Simulation summary

formula  symmetry  functional  MLIP atomic volume at 300 K with phonon contributions [Å³/atom]  expt.
PrNi  Cmcm  a learned potential, at 300 K with vibrations, on a structure that the potential relaxed and DFT didn't  21.56  volume 22.06 Å³/atom (diffraction)
CaNNi  P4_2/mmc, No. 131  a learned potential, at 300 K with vibrations, on a structure that the potential relaxed and DFT didn't  14.94  volume 14.98 Å³/atom (diffraction)